DFT results

compound & space group & system & method & result & lab value \\
\hline
Fe3 Ni1 Pd2 & Imma, no. 74 & +1.6% biaxial strain in the (001) plane, other dimensions held & DFT (r2SCAN) & D(E) averaged from about 0.4 eV below to about 0.4 eV above EF 0.655 states/eV per atom; spin polarisation near the Fermi level -60.22 %; maximum site-projected spin moment 3.249 Bohr magnetons; strain energy 7.779 meV/atom; mean in-plane normal stress in the tension-positive convention 5.783 GPa & - \\
C3 Mo1 Ta1 Ti2 & P1, no. 1 & - & r²SCAN+D3(BJ)-ATM & D(E) averaged from about 0.4 eV below to about 0.4 eV above EF 0.391 states/eV per atom & - \\
Cu4 Ge1 Sn1 Te6 & Cm, no. 8 & +1% uniaxial strain along [010] & BEEF-vdW & D(E) averaged from about 0.4 eV below to about 0.4 eV above EF 0.233 states/eV per atom & - \\
Ge2 Mo1 Si6 W3 & Pm, no. 6 & - & rSCAN & D(E) averaged from about 0.4 eV below to about 0.4 eV above EF 0.124 states/eV per atom & - \\
Al4 Fe2 Mn1 & R3̄m, no. 166 & - & MS-PBEl & D(E) averaged from about 0.4 eV below to about 0.4 eV above EF 0.617 states/eV per atom; maximum site-projected spin moment 3.150 Bohr magnetons & - \\
CrPt3 & I4/mmm & spins 90° spiral & DFT (PBEsol) & D(E) averaged from about 0.4 eV below to about 0.4 eV above EF 1.079 states/eV per atom; maximum site-projected spin moment 2.256 Bohr magnetons; relative energy (ferromagnetic start = 0) -37.86 meV per Cr atom & CrPt3 (Pm-3m): ordered moment 2.88 μB (for Cr, polarized neutron diffraction) \\
Al1 Ga1 Np1 & P6/mmm, no. 191 & P6/mmm order with 20% unlike pairs & PBEsol+SOC & D(E) averaged from about 0.4 eV below to about 0.4 eV above EF 1.379 states/eV per atom; maximum site-projected spin moment 3.196 Bohr magnetons; highest atom-resolved orbital moment mL in absolute value 2.487 Bohr magnetons & - \\
Ba2 Ca1 Cu2 O8 Tl2 & I4/mmm, no. 139 & at 12 GPa & SG4 & D(E) averaged from about 0.4 eV below to about 0.4 eV above EF 0.154 states/eV per atom & - \\